- zinc blende AlAs: HSE highest vibration at Γ, without the longitudinal shift, in HSE06 361 cm⁻¹, strength of the strongest infrared line in HSE06 694 km/mol per formula unit, strength per volume of all the infrared lines in HSE06 15.12 km/mol per Å³, share of the strongest infrared line in the strength of all, in HSE06 100 %, frequency of the strongest infrared line in HSE06 361 cm⁻¹; vs experiment: highest zone-centre phonon 363 cm⁻¹ (zinc blende, Raman)
- Ag2GeMgS4 [Pc]: HSE highest vibration at Γ, without the longitudinal shift, in HSE06 396 cm⁻¹, strength of the strongest infrared line in HSE06 290 km/mol per formula unit, strength per volume of all the infrared lines in HSE06 12.06 km/mol per Å³, share of the strongest infrared line in the strength of all, in HSE06 13 %
- ClGaS [Pbca]: HSE06+D3 (remark: relaxed again to a c axis 15% shorter than its try's) highest vibration at Γ, without the longitudinal shift, in HSE06 439 cm⁻¹, share of the strongest infrared line in the strength of all, in HSE06 34 %, strength of the strongest infrared line in HSE06 216 km/mol per formula unit, strength per volume of all the infrared lines in HSE06 9.20 km/mol per Å³, frequency of the strongest infrared line in HSE06 332 cm⁻¹
- AgCrP2S6 [P-31c]: HSE06+D3 (remark: relaxed again to a c axis 8% shorter than its try's) highest vibration at Γ, without the longitudinal shift, in HSE06 602 cm⁻¹, share of the strongest infrared line in the strength of all, in HSE06 58 %, strength of the strongest infrared line in HSE06 1597 km/mol per formula unit, strength per volume of all the infrared lines in HSE06 14.16 km/mol per Å³, frequency of the strongest infrared line in HSE06 588 cm⁻¹; vs experiment: AgCrP2S6 (P2/c): highest zone-centre phonon 656.8 cm⁻¹ (Raman scattering)
- AgNO3 [P212121]: HSE06+D3 highest vibration at Γ, without the longitudinal shift, in HSE06 1502 cm⁻¹, share of the strongest infrared line in the strength of all, in HSE06 48 %, strength of the strongest infrared line in HSE06 1104 km/mol per formula unit, strength per volume of all the infrared lines in HSE06 34.38 km/mol per Å³, frequency of the strongest infrared line in HSE06 1424 cm⁻¹
- Ag2AuS4Ta [Pmn2_1]: HSE (remark: relaxed again to an a axis 8% longer than its try's) highest vibration at Γ, without the longitudinal shift, in HSE06 442 cm⁻¹
- BeGeN2 [Pna2_1]: HSE highest vibration at Γ, without the longitudinal shift, in HSE06 839 cm⁻¹, strength of the strongest infrared line in HSE06 861 km/mol per formula unit, strength per volume of all the infrared lines in HSE06 107.26 km/mol per Å³, share of the strongest infrared line in the strength of all, in HSE06 22 %
- CoO4RhZn [Imma]: HSE highest vibration at Γ, without the longitudinal shift, in HSE06 692 cm⁻¹, strength of the strongest infrared line in HSE06 828 km/mol per formula unit, strength per volume of all the infrared lines in HSE06 49.47 km/mol per Å³, share of the strongest infrared line in the strength of all, in HSE06 24 %, frequency of the strongest infrared line in HSE06 574 cm⁻¹
- AgAlP2Se6 [P-31c]: HSE06+D3 (remark: relaxed again to a c axis 13% shorter than its try's) highest vibration at Γ, without the longitudinal shift, in HSE06 514 cm⁻¹, share of the strongest infrared line in the strength of all, in HSE06 54 %, strength of the strongest infrared line in HSE06 1194 km/mol per formula unit, strength per volume of all the infrared lines in HSE06 10.01 km/mol per Å³, frequency of the strongest infrared line in HSE06 253 cm⁻¹
- BaLaSbTe [R3m]: HSE highest vibration at Γ, without the longitudinal shift, in HSE06 136 cm⁻¹, strength of the strongest infrared line in HSE06 608 km/mol per formula unit, strength per volume of all the infrared lines in HSE06 6.41 km/mol per Å³, share of the strongest infrared line in the strength of all, in HSE06 61 %, frequency of the strongest infrared line in HSE06 110 cm⁻¹
- AgAlAs2Ba [Cccm]: HSE highest vibration at Γ, without the longitudinal shift, in HSE06 371 cm⁻¹, strength of the strongest infrared line in HSE06 531 km/mol per formula unit, strength per volume of all the infrared lines in HSE06 13.08 km/mol per Å³, share of the strongest infrared line in the strength of all, in HSE06 33 %, frequency of the strongest infrared line in HSE06 256 cm⁻¹
- OsSe2 [Pa-3]: HSE highest vibration at Γ, without the longitudinal shift, in HSE06 281 cm⁻¹, strength of the strongest infrared line in HSE06 540 km/mol per formula unit, strength per volume of all the infrared lines in HSE06 14.16 km/mol per Å³, share of the strongest infrared line in the strength of all, in HSE06 73 %, frequency of the strongest infrared line in HSE06 267 cm⁻¹
- NiAs-type FeN: HSE (remark: relaxed again to a volume 9% larger than its try's) highest vibration at Γ, without the longitudinal shift, in HSE06 609 cm⁻¹
- BBrCu2Se3Zn [Pmn2_1]: HSE highest vibration at Γ, without the longitudinal shift, in HSE06 747 cm⁻¹, strength of the strongest infrared line in HSE06 766 km/mol per formula unit, strength per volume of all the infrared lines in HSE06 10.76 km/mol per Å³, share of the strongest infrared line in the strength of all, in HSE06 43 %, frequency of the strongest infrared line in HSE06 677 cm⁻¹
- Cu3Sc2InO6 [P63/mcm]: HSE highest vibration at Γ, without the longitudinal shift, in HSE06 739 cm⁻¹, strength of the strongest infrared line in HSE06 5052 km/mol per formula unit, strength per volume of all the infrared lines in HSE06 48.30 km/mol per Å³, share of the strongest infrared line in the strength of all, in HSE06 66 %, frequency of the strongest infrared line in HSE06 354 cm⁻¹
- SnS [Pnma]: HSE06+D3 highest vibration at Γ, without the longitudinal shift, in HSE06 300 cm⁻¹, share of the strongest infrared line in the strength of all, in HSE06 38 %, strength of the strongest infrared line in HSE06 674 km/mol per formula unit, strength per volume of all the infrared lines in HSE06 38.23 km/mol per Å³
- Bi3K2RbS6 [P-3m1]: HSE highest vibration at Γ, without the longitudinal shift, in HSE06 269 cm⁻¹, strength of the strongest infrared line in HSE06 3392 km/mol per formula unit, strength per volume of all the infrared lines in HSE06 20.74 km/mol per Å³, share of the strongest infrared line in the strength of all, in HSE06 49 %, frequency of the strongest infrared line in HSE06 120 cm⁻¹
- AtBr [Pnma]: HSE06+D3 highest vibration at Γ, without the longitudinal shift, in HSE06 196 cm⁻¹, share of the strongest infrared line in the strength of all, in HSE06 40 %, strength of the strongest infrared line in HSE06 81 km/mol per formula unit, strength per volume of all the infrared lines in HSE06 2.84 km/mol per Å³, frequency of the strongest infrared line in HSE06 188 cm⁻¹
- CuLuO2 [R-3m]: HSE highest vibration at Γ, without the longitudinal shift, in HSE06 683 cm⁻¹, strength of the strongest infrared line in HSE06 1238 km/mol per formula unit, strength per volume of all the infrared lines in HSE06 33.80 km/mol per Å³, share of the strongest infrared line in the strength of all, in HSE06 62 %, frequency of the strongest infrared line in HSE06 316 cm⁻¹
- Ba2CaCe3La2O12 [Amm2]: HSE highest vibration at Γ, without the longitudinal shift, in HSE06 594 cm⁻¹, strength of the strongest infrared line in HSE06 4411 km/mol per formula unit, strength per volume of all the infrared lines in HSE06 56.23 km/mol per Å³, share of the strongest infrared line in the strength of all, in HSE06 24 %, frequency of the strongest infrared line in HSE06 227 cm⁻¹
- BK3Se3 [P6_3/m]: HSE highest vibration at Γ, without the longitudinal shift, in HSE06 702 cm⁻¹, strength of the strongest infrared line in HSE06 1018 km/mol per formula unit, strength per volume of all the infrared lines in HSE06 6.20 km/mol per Å³, share of the strongest infrared line in the strength of all, in HSE06 69 %, frequency of the strongest infrared line in HSE06 702 cm⁻¹
- F2Zn [P-3m1]: HSE06+D3 highest vibration at Γ, without the longitudinal shift, in HSE06 391 cm⁻¹, share of the strongest infrared line in the strength of all, in HSE06 82 %, strength of the strongest infrared line in HSE06 483 km/mol per formula unit, strength per volume of all the infrared lines in HSE06 15.98 km/mol per Å³, frequency of the strongest infrared line in HSE06 286 cm⁻¹; vs experiment: F2Zn (P42/mnm): highest zone-centre phonon 522 cm⁻¹ (polarized Raman scattering at room temperature)
- S4SnSr3 [Pm-3m]: HSE highest vibration at Γ, without the longitudinal shift, in HSE06 223 cm⁻¹
- NaCu3Hf2O6 [P63/mcm]: HSE highest vibration at Γ, without the longitudinal shift, in HSE06 782 cm⁻¹, strength of the strongest infrared line in HSE06 2834 km/mol per formula unit, strength per volume of all the infrared lines in HSE06 42.60 km/mol per Å³, share of the strongest infrared line in the strength of all, in HSE06 40 %, frequency of the strongest infrared line in HSE06 327 cm⁻¹